DFT results

According to r2SCAN+rVV10, C26H29HgNO3 in P1, No. 1 has an atomic volume of 8.9 Å^3/atom.

According to r²SCAN, intermetallic YMg4Al2 in Cmmm, No. 65 has a Re(ε) at 633 nm of -14 and an ε_2 at 633 nm of 26.

At the r2SCAN+rVV10 level, C16H10AgClN2O4 in Pc, No. 7 shows a VB1–VB2 splitting of 0.00 eV.

According to r²SCAN, intermetallic Sc4ZrCu in P4/mmm, No. 123 has a compression modulus of 67 GPa.

At the r2SCAN+U level, CoMo2Sb2O10 in C2/c, No. 15 shows a magnetization M of 0.20 μ_B/atom.

At the r2SCAN+rVV10 level, La4GeSe3 in I4/mmm, No. 139 shows a lightness (L*) of 60, an a* (CIELAB colour) of 0.00, a CIELAB b* of 1 and a C* (CIELAB color) of 2.

According to r2SCAN+rVV10, rubidium lanthanum zinc sulfide (RbLaZnS3) in Cmcm, No. 63 has a Bader volume averaged over Rb sites of 28.3 Å³, a Bader volume averaged over La sites of 20.8 Å³, a Bader volume averaged over Zn sites of 13.6 Å³ and a Bader volume averaged over S sites of 34.2 Å³.

According to r²SCAN, Hf3GeN2 in P63/mmc, No. 194 has a compression modulus of 207 GPa.

According to r²SCAN, ordered Hf0.5Zr1.5S3 in C2/m, No. 12 (remark: metallic, and in good metals electrons carry most of the heat) has a Pugh's ratio B/G of 1.66, a speed of sound (longitudinal) of 5.43 km/s, a v_t of 3.14 km/s, a Debye velocity of 3.49 km/s, a Debye temperature (Θ_D) of 381 K and a lower limit of lattice thermal conductivity of 0.88 W/(m·K).

At the HSE06 level, C20H14BN in P21, No. 4 shows a calculated VBM–CBM gap of 2.85 eV.

At the r²SCAN level, Sc2Co3Al in P63/mmc shows a Sc 3d partial density of states at the Fermi level per eV per Sc atom of 0.50, a Co 3d partial density of states at the Fermi level per eV per Co atom of 0.83 and an Al 3p partial density of states at the Fermi level per eV per Al atom of 0.45.

According to r2SCAN+rVV10 shifted to the HSE06 gap, C28H38Br2Cu2N2P2PtS2 in P-1, No. 2 has a direct optical absorption onset E_onset at 1 μm⁻¹ of 3.44 eV, a calculated absorption threshold measured from the band-gap energy of 0.12 eV, a direct optical absorption onset E_onset at 10 μm⁻¹ of 3.44 eV, an α_direct at λ = 589 nm of 0.00 per μm and a η_max of an ideal 0.5 μm thick solar cell (direct transitions only) of 1.4 %.

According to r²SCAN, Bi2TeSe2 in Immm has a non-SOC r2SCAN band gap of 0.49 eV. In the lab, Bi2TeSe2 (alloy, R-3m) shows a band gap of 0.25 eV (ARPES at 10-80 K).

According to r²SCAN, ZrAsSe in P4/nmm, No. 129 has a N(E_F) of 0.36 per eV per atom.

At the r2SCAN shifted to the HSE06 gap level, monoclinic Nd2Ti2O7 in P21, No. 4 shows a static refractive index n(0) of 2.17, a high-frequency relative permittivity of 4.69, a n(589 nm) of 2.22, a long-wavelength birefringence of 0.063, an optical birefringence at 589 nm of 0.068 and a V-number of 28.

At the r2SCAN+rVV10 level, C16H8F8I4S2 in P-1, No. 2 shows a C 2p electron count per atom (filled states) of 2.6, a centroid of the occupied C 2p PDOS (E_VBM = 0) of -5.56 eV, a H 1s electron count per atom (filled states) of 0.7, a centroid of the occupied H 1s PDOS (E_VBM = 0) of -5.65 eV, a S 3p electron count per atom (filled states) of 4.0 and a centroid of the occupied S 3p PDOS (E_VBM = 0) of -2.43 eV.

According to r2SCAN+rVV10, Rb2AgU3Se8 in Cm has a Bader volume averaged over Rb sites of 29.3 Å³, a Bader volume averaged over Ag sites of 21.0 Å³, a Bader volume averaged over U sites of 20.4 Å³ and a Bader volume averaged over Se sites of 37.3 Å³.

According to r2SCAN+rVV10, cesium zirconium selenide (Cs2ZrSe3) in Cmcm, No. 63 has a modulus of the zirconium nuclear quadrupole coupling e²Qq/h of 14.9 MHz and a highest Zr NQR frequency of 4.04 MHz.

At the r²SCAN level, Zr6ON in R32, No. 155 shows a nearest-neighbour Zr–N distance of 2.25 angstrom and a nearest-neighbour Zr–O distance of 2.27 angstrom.

According to r²SCAN, LiMnAs in P4/nmm has a mean Mn spin magnetic moment including the spin polarization it induces of 4.58 Bohr magnetons.

At the r²SCAN level, intermetallic Ba7Sr8 in P42/mnm, No. 136 shows a formation energy per atom of 0.03 eV per atom.

According to r2SCAN+rVV10 shifted to the HSE06 gap, C8H7ClO2S in P21/c has a static refractive index n(0) of 1.81, a high-frequency relative permittivity of 3.28, a n(589 nm) of 1.86, a long-wavelength birefringence of 0.060, an optical birefringence at 589 nm of 0.061 and a V-number of 22.

At the r2SCAN+U level, calcium lanthanum molybdenum oxide (CaLaMo2O6) in Pm, No. 6 shows an atomic volume of 12.8 Å^3/atom.

At the r²SCAN level, intermetallic Sc3Au2In3 in P-62m, No. 189 shows an imaginary part of the interband dielectric function at 0.5 eV of 67, an imaginary part of the interband dielectric function at 0.75 eV of 42, an imaginary part of the interband dielectric function at 1 eV of 46, an imaginary part of the interband dielectric function at 1.25 eV of 35, an imaginary part of the interband dielectric function at 1.5 eV of 26 and an imaginary part of the interband dielectric function at 2 eV of 18.